FeSi-type AlPt(001), 4.9 Å thick | PET-OMat-S (machine-learned potential) | E_surf: 1.34 J/m^2
Sn2GeSi [P3m1], (11-20) surface, 8.6 Å film, hydrogen-capped | PBEsol (remark: doubtful: it includes the strain energy of another functional's geometry) | surface energy referenced to the bulk and molecular H2: 0.163 J/m^2
Ta2Si(101) [I4/mcm, tetragonal], 7.9 Å thick | LDA | mean density of states in a window of roughly ±0.2 eV centred on E_F: 0.835 states/eV per atom
CuPt-ordered AlGaAs2(11-20), 8.1 Å thick | HSE06 | valence band maximum below the vacuum level: 5.59 eV
monoclinic GaAlO3(100), 20.9 Å thick | PBE | avg. NN distance r_NN: 1.847 angstrom | z_max − z_min of the slab's atomic positions: 19.99 angstrom | minimum nearest-neighbour distance: 1.778 angstrom
In6SbAs2P3 [P31m, trigonal] | HSE06 (remark: doubtful: it includes the strain energy of another functional's geometry) | mixing energy relative to In2AsP and In2SbP in the P3m1 structure: 1.552 meV per atom
BAs [Fmm2, orthorhombic] | rVV10 | atomic volume: 19.5 Å^3/atom [observed: BAs (F-43m): volume = 13.63 Å³/atom (diffraction)]
1T-PtSe2, two-dimensional (2D) nanosheet, number of layers: 1 | r2SCAN (remark: doubtful: it includes the strain energy of another functional's geometry) | cleavage energy E_cl: -0.06 J/m^2